Calculated properties

1. Se [C2/m, #12], external pressure of 4.5 GPa: PBE mean atomic volume 21.5 Å³/atom [measured: Se (P21/c) at ambient pressure: volume 29.25 Å³/atom (150 K, diffraction)]
2. ScIn2P2As [P-6m2]: PBE+D3(BJ) mean atomic volume 27.2 Å³/atom
3. Si2VZr [R-3m, #166]: PBE+SOC calculated E_gap 0.00 eV
4. HfO6Pb2Ti [P4/mmm, #123], external pressure of 10 GPa: PBEsol lattice constant a 3.973 Å, unit cell dimension c 7.864 Å, ρ 9.853 g cm⁻³, mean nearest-neighbor separation 2.105 Å, shortest Pb nearest-neighbour distance 2.734 Å, longest Pb–neighbour distance in the first coordination sphere 2.858 Å
5. Mg6O12STe [R-3, #148]: PBE0@PBE calculated minimum direct band gap 5.863 eV
6. InGaSSe [P-6m2], -3% uniaxial strain along [1-100]: PET-OMat-S+D3(BJ) (machine-learned potential) mean atomic volume 24.9 Å³/atom
7. AlNi2W [Fm-3m, #225], at the lattice parameters of TiNi2Al: PET-OMat-S (machine-learned potential) (remark: without LO-TO splitting) highest optical phonon frequency at Γ 302 cm-1
8. ZnSnS2 [P4/nmm], at 2 GPa: r2SCAN+rVV10 lattice constant a 4.783 Å, ρ 4.579 g cm⁻³, mean nearest-neighbor separation 2.530 Å, average nearest-neighbor distance at the 4-coordinate Zn site 2.391 Å
9. NiAs-type NiBi [P63/mmc]: PBE mean atomic volume 19.9 Å³/atom
10. Fe2CoCu [Pmmm], on the lattice of Fe2CoPd: PBEsol calculated E_gap 0.00 eV
11. CoPtSi2 [Pmc2_1, #26], under uniaxial strain of +1.2% in the [100] direction: PBEsol mean density of states in a window of roughly ±0.2 eV centred on EF 0.215 states/eV per atom
12. As4P3Br3, sheet, -2.4% uniaxial strain along a shortest lattice vector: PBEsol (remark: doubtful) conduction band minimum below the vacuum level 4.42 eV
13. Ge2SeTe, sheet, +0.5% biaxial strain in its plane: r2SCAN hole eff. mass (directional harmonic avg.) 0.159 m_e
14. Co2NiRh [R-3m, #166]: MACE-MPA-0 (machine-learned potential) mean atomic volume 12.1 Å³/atom
15. Ga2O3 [Ia-3], at 20 GPa: GFN1-xTB (tight binding) mean atomic volume 9.6 Å³/atom [measured: Ga2O3 (C2/m) at ambient pressure: volume 10.44 Å³/atom (273 K, diffraction)]
16. Ge2LaPd2 [I4/mmm, #139], shear strain of +2.25% between the [100] and [001] directions: r2SCAN mean nearest-neighbor separation 2.676 Å, shortest La nearest-neighbour distance 3.296 Å, longest La–neighbour distance in the first coordination sphere 3.402 Å
17. Cr2F18K6Ti [P321, #150]: PBE+U lattice constant a 10.14 Å, unit cell dimension c 5.845 Å
18. SiO2 [P6222], +3% biaxial strain in the (0001) plane: PBE lattice constant a 5.261 Å, unit cell dimension c 5.382 Å, ρ 2.320 g cm⁻³, mean nearest-neighbor separation 1.632 Å, shortest O nearest-neighbour distance 1.632 Å, longest O–neighbour distance in the first coordination sphere 1.632 Å [measured: unstrained SiO2 (α-quartz (high-temperature form), P6222): density 2.52 g/cm³; unstrained SiO2 (β-quartz, P6222): a = 4.997, c = 5.455 Å (high-temperature phase)]
19. Cu2MgO4Si [P-3m1, #164]: PBE (remark: doubtful) mean density of states in a window of roughly ±0.2 eV centred on EF 0.347 states/eV per atom
20. BiIn2GaO6 [R3]: MACE-MPA-0+D3(BJ) (machine-learned potential) elastic constant C44 55.49 GPa, ν (Hill average) 0.320, speed of sound (longitudinal, polycrystalline) 5.298 km/s, isotropic aggregate VS 2.725 km/s, Debye temperature from elastic constants 388.9 K
21. ZnAs [Pbca], +1.2% uniaxial strain along [010]: PBE mean atomic volume 20.2 Å³/atom [measured: unstrained ZnAs (Pbca): volume 19.49 Å³/atom (300 K, diffraction)]
22. α-PbO [P4/nmm], +0.75% biaxial strain in the (001) plane: rev-vdW-DF2 (remark: without LO-TO splitting) highest optical phonon frequency at Γ 385 cm-1
23. CdSb [Pbca, #61]: PBE lattice constant a 6.597 Å, b lattice parameter 8.415 Å, unit cell dimension c 8.720 Å, ρ 6.426 g cm⁻³, mean nearest-neighbor separation 2.854 Å, shortest Sb nearest-neighbour distance 2.854 Å [measured: a = 6.47 Å (300 K, on the paper's own axes), density 6.92 g/cm³ (300 K)]
24. austenite (Fe): PBE+D2 (remark: doubtful) magnetization M 0.45 Bohr magnetons per atom [measured: Fe (fcc, Fm-3m): saturation moment per atom 2.5 μB (film, metastable fcc, epitaxial, high-spin, lattice constant 3.65 A)]
25. antifluorite Li2Te, under uniaxial strain of +0.75% in the [001] direction: PET-MAD-S 1.6 (machine-learned potential) mean atomic volume 22.9 Å³/atom [measured: unstrained Li2Te (Fm-3m): volume 22.93 Å³/atom (diffraction)]
26. GeHfO6Zn2 [R3, #146]: SevenNet-l3i5 (machine-learned potential) wavenumber of the lowest-lying optical phonon at the Brillouin zone centre (negative if imaginary) 74.64 cm-1
27. AlLi2Rh [F-43m, #216], under uniaxial strain of +1.2% in the [110] direction: vdW-DF mean density of states in a window of roughly ±0.2 eV centred on EF 0.350 states/eV per atom, mean magnitude of the group velocity on the Fermi surface 7.455 10⁵ m/s, strain-induced change in total energy 0.755 meV/atom, tension-positive uniaxial stress 1.292 GPa
28. AsIW [P-6m2, #187], external pressure of 2 GPa: LDA mean atomic volume 20.3 Å³/atom
29. AuCoCu [P3m1, #156]: PW91 magnetization M 0.00 Bohr magnetons per atom
30. Co12Gd2P7 [P-6, #174]: PBE+U formation energy from the elements -0.79 eV per atom
31. As2Li2Ni [Cmcm, #63]: LDA ρ 4.726 g cm⁻³, mean nearest-neighbor separation 2.469 Å, lattice constant a 5.289 Å, b lattice parameter 12.31 Å, unit cell dimension c 4.799 Å, average distance from the Li site to its first coordination shell 2.998 Å
32. HfZr2SiO8 [C222]: MACE-MPA-0+D3(BJ) (machine-learned potential) formation energy from the elements -3.32 eV per atom